Computed values

crystal; space group; system; theory; result; observed
Ag3KSe2; C2/m; -; r2SCAN+rVV10; "hole effective mass in the heaviest direction 6.31 m0; VB1–VB2 splitting at the VBM 0.38 eV; smallest vertical gap to the next band up among states near the conduction band edge 1.24 eV; minimum energy spacing between the highest and second-highest valence bands near the band edge 0.03 eV; averaged effective mass of the heavier carrier type (electron or hole) 0.75 m0; electron vs. hole anisotropy contrast 11.5"; -
hexagonal Na3P; P63/mmc; -; r2SCAN; average volume per atom 22.9 A^3/atom; volume = 23.32 Å³/atom (165 K, diffraction)
HgNa2O2; I4/mmm; -; HSE06; calculated energy band gap 2.96 eV; -
UIrGa5; P4/mmm; -; PBEsol; "density 10.52 g/cm^3; DOS at E_F 0.35 per eV per atom"; -
Na2NO3Br; Pnma; -; r2SCAN+rVV10; "density 2.77 g/cm^3; energy relative to competing phases 20 meV per atom; cohesive energy E_c 3.69 eV/atom"; -
SrHF; F-43m; -; HSE06; calculated energy band gap 5.87 eV; -
Pt2B; Pnnm; -; r2SCAN; calculated energy band gap 0.00 eV; -
PdNa; P63/mmc; -; r2SCAN; "density 4.49 g/cm^3; cohesive energy E_c 2.40 eV/atom; DOS at E_F 0.508 per eV per atom"; -
Li7Ir2Pb; Cmmm; -; r2SCAN; "frequency of the lowest-lying optical mode -34 1/cm; frequency of the highest optical mode at q = 0 neglecting LO–TO splitting 441 1/cm"; -
Ru3ScC; Pm-3m; -; r2SCAN, from the optical spectrum; plasma frequency ω_p of the free electrons 4.39 eV; -
GaPd2; Pnma; -; r2SCAN; "average C_abs/V of a small sphere in water (λ = 700–1350 nm) 4.7 μm² per μm³; average C_abs/V of a small sphere in water (λ = 400–700 nm) 19.5 μm² per μm³"; -
PbPt4Sb3; Imm2; -; r2SCAN; average volume per atom 21.2 A^3/atom; -
CsAu; Pm-3m; carriers: holes; PBEsol, with HSE06's band energies; "hole mobility along the highest-mobility axis (full matrix elements) 290 cm² V⁻¹ s⁻¹; product of the hole mobility and the 3/2 power of the relative DOS effective mass 16 cm² V⁻¹ s⁻¹; τ_m (holes) 26 fs; thermopower magnitude at a hole density of 10¹⁸ cm⁻³ from the same model 260 μV K⁻¹; relative contribution of acoustic phonons to the hole resistivity 0.0 %; density of states effective mass m*_d of holes from HSE06 bands 0.14 m0"; -
RbSbO2; C2/c; -; G0W0 with spin-orbit coupling; calculated energy band gap 4.16 eV; -
NiBiTe; P213; -; r2SCAN; calculated energy band gap 0.00 eV; -
rhombohedral SbI3; -; -; HSE06; calculated energy band gap 2.63 eV; band gap = 2.3 eV